First-principles data

Task: estimate the r2SCAN result for orthorhombic VNb$_{2}$Si$_{6}$ in No. 21.
Answer: density 5.37 g/cm^3, energy relative to competing phases 25 meV atom⁻¹, cohesion energy 5.55 eV atom⁻¹ and N(E$_{F}$) 0.41 per eV per atom

Q: What does r2SCAN give for monoclinic Sc$_{3}$La$_{2}$O$_{7}$ in No. 12?
A: The cell volume per atom is 12.9 Å^3/atom.

Q: What does r2SCAN give for trigonal LiSi$_{6}$C$_{6}$ in No. 156?
A: The net spin moment is 0.00 μB/atom.

Task: estimate the r2SCAN+rVV10 result for tetragonal Bi$_{3}$MnLiNa in No. 129.
Answer: net spin moment 0.00 μB/atom

Q: What does r2SCAN+rVV10 give for the (20-1) facet of monoclinic Ag$_{7}$CuMg$_{8}$Sb$_{8}$ in No. 5?
A: The specific surface energy is 0.66 J/m².

Task: estimate the r2SCAN result for ZrSiO4 in I41/amd.
Answer: calculated direct band gap 5.48 eV

Q: What does r2SCAN give for tetragonal Cu$_{2}$BaSe$_{2}$ in No. 139?
A: The electronic part of the relative permittivity at the r²SCAN level is 9.37.

Q: What does HISS give for sulvanite VCu$_{3}$S$_{4}$ in No. 215?
A: The calculated electronic band gap at the HISS level is 2.37 eV and the calculated E$_{g}$^dir − E$_{g}$ (HISS) is 0.24 eV.
In the lab, it shows a band gap of 1.3 eV (infrared absorption edge).

Q: What does r2SCAN with independent particles and HSE06's gap give for LaMgZnNbN4 in I-4?
A: The constringence is 15.7, the polarization-dependent absorption edge shift is 0.24 eV, the high-frequency dielectric constant ε$_{∞}$ in the independent-particle approximation is 6.64, the maximum theoretical power conversion efficiency (PCE) of a solar absorber layer 500 nm thick is 0.6 % and the linear absorption coefficient at a wavelength of 589 nm is 0.00 per μm.

Q: What does Meep, on r2SCAN with the gap of HSE06 give for Bi4GeO7Te in Pmc21?
A: The WGP extinction ratio at 248 nm is 36.7 dB and the wire-grid transmission for the passed polarisation at 248 nm is 43 %.

Q: What does r2SCAN give for tetragonal Zr$_{3}$SiO$_{8}$ in No. 121?
A: The optical permittivity ε$_{opt}$ is 4.62, the lowest optical phonon frequency ω$_{opt}$(Γ) is 131 cm-1, the maximum phonon frequency ω$_{max}$ at Γ (with NAC) is 926 cm-1 and the mean infrared-active phonon frequency is 201 cm-1.

Q: What does r2SCAN give for Ti3O5 in C2/m?
A: The bulk modulus B is 190 GPa.

Task: estimate the r2SCAN+rVV10 result for cubic SF$_{7}$B in No. 195.
Answer: cell volume per atom 14.6 Å^3/atom
As measured, SF7B (Pnma) has a volume of 13.77 Å³/atom (diffraction).

Q: What does Boltzmann equation in r2SCAN give for triclinic W$_{2}$CuLaO$_{8}$ in No. 2?
A: The relative coherence contribution to the lattice thermal conductivity at 300 K (BTE, r2SCAN) is 18.45 %, the r2SCAN Boltzmann-transport lattice thermal conductivity anisotropy (highest/lowest direction) at 300 K is 1.32, the r2SCAN BTE phonon thermal conductivity κ$_{ph}$ in the direction of poorest heat conduction at 300 K is 1.49 W/m-K, the mean phonon Γ/ω at 300 K (r2SCAN BTE) is 4.03 % and the mean κ$_{lat}$ at T = 300 K obtained by solving the phonon Boltzmann equation with r2SCAN force constants is 1.74 W/m-K.

Q: What does strained cells' levels (r2SCAN, without spin-orbit coupling) give for AlSb in P63mc?
A: The deformation potential Ξ of the conduction band is 3.1 eV.

Q: What does r2SCAN give for orthorhombic AlCu$_{2}$Ni$_{2}$Ca in No. 65?
A: The r2SCAN resistivity of a square wire of width 8 nm at 300 K is 15.3 μΩ-cm.